Ga₂MgO₄ (R3m, no. 160) by r²SCAN -> computed bandgap 3.61 eV
delafossite AlAgO₂ (R-3m, no. 166) by HSE -> computed bandgap 2.81 eV [measured: band gap = 3.2 eV (3-layer polytype, powder, diffuse reflectance)]
Cu2TiF6 (P-31m) by HSE -> computed bandgap 2.04 eV
MgWO4·H2O (C2/c) by DD-r²SCANH with spin-orbit coupling -> computed bandgap 8.62 eV